When hafnium orthosilicate (HfSiO4) (I4_1/amd) (+3% shear strain between [110] and [001]) is calculated with hybrid DFT (HSE06), the calculated smallest direct gap is 7.112 eV. When AgLi4Cl5 (R3m) (+1% uniaxial strain along [1-100]) is calculated with DFT (r2SCAN), the energy relative to the unstrained cell is 0.132 meV/atom and the uniaxial stress, positive in tension is 0.199 GPa. We ran vdW-DF2 on NaGeCl3 (R3c) and found that its hole mass (harmonic mean over directions) is 0.685 m_e. When In3Na2Br5 (C2/m) is calculated with hybrid DFT (HSE06), the calculated band gap is 2.52 eV. When Mo2WNb (F-43m) is calculated with DFT-PBEsol, the elastic constant C44 is 98.83 GPa, the Drude plasma energy (mean over directions) is 7.480 eV, the resistivity times mean free path, ρλ (mean over directions) is 7.399 10⁻¹⁶ Ω m², the Poisson's ratio (Hill average) is 0.307, the longitudinal speed of sound in a polycrystal is 5.880 km/s and the transverse speed of sound in a polycrystal is 3.100 km/s. We ran WC on hafnium diselenide (HfSe2) (P2_1/c) and found that its volume is 22.6 Å³ per atom. Experimentally, InKS2 (C2/c) has a volume of 27.91 Å³/atom (diffraction). We ran rev-vdW-DF2 on InKS2 (I-4m2) and found that its volume is 25.9 Å³ per atom. We ran MACE-MPA-0 (machine-learned potential) on Mg2BN2I (C2/c) and found that its bulk modulus is 57 GPa. We ran r2SCAN+rVV10 on RuAu2Br6 (R-3) (on the lattice of Ag2RuBr6) and found that its magnetic moment is 0.22 μB per atom. When Pb2Sb2O4BrCl (Amm2) is calculated with DFT (r2SCAN), the hole mass (harmonic mean over directions) is 2.014 m_e, the highest zone-centre vibration of the computed cell is 569.8 cm⁻¹ and the energy of mixing from PbSbO2Br and PbSbO2Cl in the Cmcm structure is 2.720 meV/atom. We ran r2SCAN0 on Al3NPAs (Imm2) (at 2.5 GPa) and found that its calculated band gap is 2.20 eV. When ZnCu2Ir (I4/mmm) (on the lattice of IrRh2Zn) is calculated with DFT-PBEsol, the resistivity times mean free path, ρλ (in the basal plane) is 11.32 10⁻¹⁶ Ω m² and the resistivity times mean free path, ρλ (along c) is 10.58 10⁻¹⁶ Ω m². We ran vdW-DF3-opt1 on anti-Ruddlesden–Popper Bi2Ca4O and found that its volume is 25.6 Å³ per atom. When LiNbO3-type zinc metatitanate is calculated with PET-MAD-S 1.6 (machine-learned potential), the volume is 10.3 Å³ per atom. When Pd2LiCd5 (Cmmm) is calculated with r2SCAN+SOC, the density of states within about 0.2 eV of the Fermi level is 0.317 states/eV per atom. We ran DFT (r2SCAN) on InAl2N3 (P-3m1) (+3% uniaxial strain along [1-100]) and found that its volume is 9.9 Å³ per atom. When CuLaAs (P6_3/mmc) is calculated with DFT (r2SCAN), the density of states within about 0.2 eV of the Fermi level is 0.709 states/eV per atom. We ran SevenNet-0 (machine-learned potential) on PbTe2 (I4/mcm) (+2.25% shear strain between [110] and [001]) (remark: without LO-TO splitting) and found that its highest zone-center phonon is 170 cm⁻¹. We ran PET-OMAD-S+D3(BJ) (machine-learned potential) on Sr2SI2 (R-3m) and found that its bulk modulus is 24 GPa. We ran DFT-PBEsol on AlHI (Immm) (remark: without LO-TO splitting) and found that its highest zone-center phonon is 3952 cm⁻¹. When BiRb2OF5 (I4mm) is calculated with SevenNet-0 (machine-learned potential), the volume is 21.5 Å³ per atom. We ran DFT (LDA) on Ir5Re (Cmmm) (+3% biaxial strain in the (001) plane) and found that its volume is 14.4 Å³ per atom. When PtSrGe3 (I4mm) (+2.4% uniaxial strain along [001]) is calculated with DFT-PBEsol, the density of states within about 0.2 eV of the Fermi level is 0.317 states/eV per atom, the energy relative to the unstrained cell is 2.789 meV/atom and the uniaxial stress, positive in tension is 1.947 GPa. We ran DFT-PBEsol on ZrMgN2 (R-3m) (-2% biaxial strain in the (0001) plane) and found that its volume is 11.0 Å³ per atom.